DFT results

- Ge8Si7C (space group Cm), at 4 GPa: GFN1-xTB (tight binding) average DOS within approximately ±0.4 eV of the Fermi level 0.094 states/eV per atom
- zinc oxide (ZnO) (space group P4$_{2}$/mnm): rev-vdW-DF2 cell length a 5.566 Å, c 3.277 Å, volumetric mass density 5.324 g/cm^3, average nearest-neighbour interatomic distance 1.956 Å, minimum pair distance r$_{min}$ around Zn sites 1.956 Å; vs measured: ZnO (P63mc): density 5.66 g/cm³ (300 K)
- TiCrCo$_{4}$ (space group F$\bar{4}$3m), ε$_{biax}$ = -2.25% in the (001) plane, all other strains zero: DFT (PBE) average nearest-neighbour interatomic distance 2.417 Å, minimum first-shell coordination distance d$_{min}$ of Cr 2.692 Å, longest Cr bond length in the first coordination shell 2.829 Å
- BaNi$_{2}$Al$_{2}$O$_{7}$ (space group P$\bar{1}$): DFT (r2SCAN) total magnetic moment per atom 0.00 μ_B/atom
- LuNi$_{5}$ (space group P6/mmm): DFT (r2SCAN) total magnetic moment per atom 0.32 μ_B/atom
- La2ZnTiO6 (space group R-3): DFT (PBEsol) cell length a 5.606 Å, c 13.34 Å, volumetric mass density 6.683 g/cm^3, average nearest-neighbour interatomic distance 2.045 Å
- Pb$_{3}$ZrTi$_{2}$O$_{9}$ (space group P4mm): MS2 theoretical E$_{g}$ (direct) 2.877 eV
- CrMoN$_{2}$ (space group Pmm2), +1% biaxial strain parallel to (001): DFT (PBE) atomic volume 9.3 Å³ per atom
- CaCdPb (space group P$\bar{6}$2m): PBE+D3 average DOS within approximately ±0.2 eV of the Fermi level 0.218 states/eV per atom
- GeSi$_{3}$C$_{3}$Sn (space group P3m1), +1.5% biaxial strain parallel to (10$\bar{1}$0): DFT (PBEsol) atomic volume 14.2 Å³ per atom
- rock-salt zinc sulfide (space group Fm$\bar{3}$m): PET-OMAD-S (machine-learned potential) atomic volume 15.8 Å³ per atom; vs measured: ZnS (4-layer polytype, P63mc): volume 19.81 Å³/atom (diffraction)
- CoC$_{2}$N$_{2}$S$_{2}$, 2D slab, uniaxial strain of +3% in the sheet plane, transverse to the shortest primitive vector: DFT (PBE) total magnetic moment per atom 0.14 μ_B/atom